First-principles data

- MgZnV2F10 (space group C2, monoclinic): WC largest on-site spin moment 1.473 Bohr magnetons
- GdPdSn (space group Pnma, orthorhombic): PBE+U largest on-site spin moment 6.930 Bohr magnetons
- EuBi2O4Br (space group P4/mmm), +2.4% biaxial strain in the (001) plane, other dimensions held: DFT (PBE) largest on-site spin moment 6.021 Bohr magnetons, energy relative to the unstrained structure 12.75 meV/atom, average in-plane stress (σ_xx + σ_yy)/2 (tensile > 0) 4.675 GPa
- FeTe, 2D form: HSE03 largest on-site spin moment 2.928 Bohr magnetons
- BaSrFeBiO6 (space group F-43m, cubic): DFT (PBE) (remark: not the ground state) largest on-site spin moment 2.554 Bohr magnetons
- CuCrO2 (space group C2/m, monoclinic), -0.5% biaxial strain in the (001) plane: DFT (PBEsol) largest on-site spin moment 2.646 Bohr magnetons, energy relative to the unstrained structure 0.383 meV/atom, average in-plane stress (σ_xx + σ_yy)/2 (tensile > 0) -0.982 GPa [lab value: CuCrO2 (R-3m): ordered moment = 2.8 μB (for Cr, give or take 0.2, the largest moment of an elliptical helix, at 5 K, by neutron diffraction, on a single crystal)]
- BeMnAsCl (space group Cm, monoclinic): rev-vdW-DF2 largest on-site spin moment 3.987 Bohr magnetons
- CeB3C3 (space group R3m), +3% biaxial strain in the (0001) plane: r2SCAN meta-GGA largest on-site spin moment 0.650 Bohr magnetons
- ZrVSe4 (space group Pc, monoclinic): HSE06 hybrid DFT largest on-site spin moment 1.777 Bohr magnetons
- AgCrS2 (space group R3m, rhombohedral), -1% uniaxial strain along [0001]: r2SCAN meta-GGA largest on-site spin moment 3.044 Bohr magnetons, energy relative to the unstrained structure 0.818 meV/atom, axial stress under uniaxial loading (tensile positive) -1.400 GPa [lab value: unstrained AgCrS2 (R3m): ordered moment = 2.66 μB (for Cr, 1.5 K, neutron powder diffraction)]
- TiBr3, 2D form, -0.75% biaxial strain in its plane: HSE06 hybrid DFT largest on-site spin moment 0.922 Bohr magnetons
- SrFe2Al2O6 (space group I4cm): r2SCAN meta-GGA largest on-site spin moment 3.670 Bohr magnetons
- Sr2LuNi3O8 (space group P4/mmm): PBE+U largest on-site spin moment 1.550 Bohr magnetons
- GeCrTe3, sheet: DFT (PBE) largest on-site spin moment 2.791 Bohr magnetons
- AgAuCrO4 (space group Pnma, orthorhombic): r2SCAN meta-GGA largest on-site spin moment 0.000 Bohr magnetons
- MgFeO2 (space group R-3m): LDA+U largest on-site spin moment 3.587 Bohr magnetons